First-principles data

rock-salt PbTe (space group Fm-3m) by PBEsol -> mean atomic volume 33.4 Å³/atom; vs measured: volume 33.90 Å³/atom (diffraction)
Mg2O4Si (space group No. 227), pressure: 5 GPa by PBEsol -> mean atomic volume 9.2 Å³/atom; vs measured: Mg2O4Si (Fd-3m) at ambient pressure: volume 9.36 Å³/atom (diffraction)
AlBP2 (space group No. 160) by GW (G0W0 from PBE) -> computed band gap 1.17 eV
Ag3In (space group No. 164) by PBEsol -> basal-plane resistivity scaling figure of merit (ρ0λ) 9.267 10⁻¹⁶ Ω m², ρ0λ along c 10.26 10⁻¹⁶ Ω m²
D022 Al3Nb by PBEsol -> density ρ 4.611 g cm⁻³, mean nearest-neighbour distance 2.703 Å, lattice constant a 3.823 Å, unit cell dimension c 8.566 Å, average of the 12 shortest interatomic distances from the Al site 2.815 Å; vs measured: a = 3.845, c = 8.601 Å (D0_22); Al3Nb (DO22, I4/mmm): density 4.5 g/cm³ (approximate)
CuIn2Ni3 (space group No. 187) by MACE-MPA-0 (machine-learned potential) -> compression modulus 95 GPa
antifluorite Ca2Si by PET-OMAD-S (machine-learned potential) -> polycrystalline longitudinal sound velocity 5.993 km/s, transverse elastic wave velocity in the polycrystal 3.377 km/s, Debye temperature from elastic constants 361.4 K
NaCl-type LaP, under uniaxial strain of +1.5% in the [001] direction by MACE-MPA-0 (machine-learned potential) -> mean atomic volume 28.1 Å³/atom; vs measured: unstrained LaP (Fm-3m): volume 27.18 Å³/atom (diffraction)
Na3As-type Li3P, (11-20)-plane biaxial strain: +2%, cell clamped out of plane by PBE -> hole effective mass mh* harmonically averaged over directions 0.593 m_0
Cu2PtRh (space group No. 99) by r2SCAN -> compression modulus 211 GPa
D022 NbPd3 by PET-OMAD-S (machine-learned potential) -> compression modulus 209 GPa
As2OSi2 (space group No. 36) by revPBE (remark: doubtful: it includes the strain energy of another functional's geometry) -> ΔEf -0.64 eV atom⁻¹
CsCl-type CuSc by PBE -> compression modulus 88 GPa
tetragonal PbTiO3 (space group P4mm), -2% biaxial strain in the (001) plane by PBEsol on HSE06 bands+SOC -> μp at 300 K (isotropic average) 65.28 cm2/V·s, 300 K average hole mobility in the plane of the applied strain 80.87 cm2/V·s, μp normal to the strained plane at 300 K 34.10 cm2/V·s
NiRhAl2 (space group P4/mmm) by PET-OMAD-S (machine-learned potential) -> mean atomic volume 12.5 Å³/atom
Ca2N2Zn (space group No. 139) by PBEsol -> lowest zone-center optical phonon frequency (negative if imaginary) 160.9 1/cm, lattice thermal conductivity at 300 K, averaged over x, y and z 11.36 W/(m K), in-plane (⊥ c) lattice thermal conductivity at 300 K 9.963 W/(m K), lattice thermal conductivity κL along c at 300 K 14.15 W/(m K), Tr(κL)/3 at 300 K with zero isotopic mass variance 12.11 W/(m K)